Calculated properties

demicheleite-(I) (BiSI) was studied in RPBE (remark: it relaxed far from the starting structure), where its cell length a equals 11.312 Å, its lattice constant b equals 4.337 Å and its length of lattice vector c equals 12.203 Å. Experimentally, it has a = 8.46, b = 4.14, c = 10.15 Å (diffraction, on the paper's own axes). hexagonal W5B21 (tungsten boride) (P6_3/m) was studied in B3LYP, where its cell length a equals 8.979 Å and its length of lattice vector c equals 6.413 Å. Within RPBE, monoclinic NaH3Se2O6 (P2_1/c) (remark: it relaxed far from the starting structure) is found to have a cell length a of 6.078 Å, a lattice constant b of 5.705 Å, a length of lattice vector c of 11.921 Å and a lattice angle β of 116.66 °. orthorhombic Ag2CrO4 was studied in r2SCAN, where its cell length a equals 10.002 Å, its lattice constant b equals 6.940 Å and its length of lattice vector c equals 5.505 Å. Experiment gives it a = 10.065, b = 7.013, c = 5.538 Å (powder X-ray diffraction, on the paper's own axes). Within revPBE+D3, GdFe3(BO3)4 (R32) (remark: D3 may have made this false) is found to have a cell length a of 9.634 Å and a length of lattice vector c of 7.621 Å. Experimentally, GdFe3(BO3)4 (R32) has a = 9.52, c = 7.544 Å (trigonal huntite type, single crystal, 293 K, hexagonal setting, single-crystal X-ray diffraction). TlPbI3 (Cmcm) was studied in r2SCAN, where its cell length a equals 4.662 Å, its lattice constant b equals 15.213 Å and its length of lattice vector c equals 11.913 Å. As measured, it has a = 4.625, b = 14.885, c = 11.857 Å (diffraction, on the paper's own axes). rock-salt CaTe (Fm-3m) was studied in PBE, where its cell length a equals 6.397 Å. Experimentally, it has a = 6.345 Å (rocksalt). Within AM05, cubic YbB6 (ytterbium boride) (Pm-3m) is found to have a cell length a of 4.095 Å. Experiment gives YbB6 (Pm-3m) a = 4.13 Å (D2_1 (CaB6 type)). Within AM05, D022 VAl3 is found to have a cell length a of 3.738 Å and a length of lattice vector c of 8.242 Å. As measured, it has a = 3.777, c = 8.324 Å (powder X-ray diffraction). Within MS2, matlockite-type PbBrF is found to have a cell length a of 4.154 Å and a length of lattice vector c of 7.698 Å. Experiment gives PbBrF (P4/nmm) a = 4.19, c = 7.61 Å (E0_1 type). Cs2Hg6S7 (P42nm) was studied in PBEsol, where its cell length a equals 13.960 Å and its length of lattice vector c equals 4.157 Å. When Cs2Hg6S7 (P42nm) is measured, a = 14.063, c = 4.189 Å (tetragonal, 215 K). zinc blende MnS was studied in r²SCAN+D3, where its cell length a equals 5.504 Å. Experiment gives it a = 5.6 Å (zincblende, 298 K, red form). Within RPBE, A15 Mo3Si is found to have a cell length a of 4.928 Å. Measurements on Mo3Si (Pm-3n) find a = 4.89 Å (cubic). hexagonal Laves phase CaMg2 was studied in r²SCAN+D3, where its cell length a equals 6.184 Å and its length of lattice vector c equals 10.006 Å. In the lab, it shows a = 6.23 Å (hP12). hexagonal TbInO3 (P6_3cm) was studied in vdW-DF-cx, where its cell length a equals 6.305 Å and its length of lattice vector c equals 12.276 Å. Experimentally, it has a = 6.319, c = 12.295 Å (hexagonal YMnO3 type). forsterite (Mg2SiO4) (Pnma) was studied in r²SCANh, where its cell length a equals 10.157 Å, its lattice constant b equals 5.959 Å and its length of lattice vector c equals 4.740 Å. Experimentally, Mg2SiO4 (Pnma) has a = 10.198, b = 5.983, c = 4.753 Å (neutron powder diffraction, on the paper's own axes).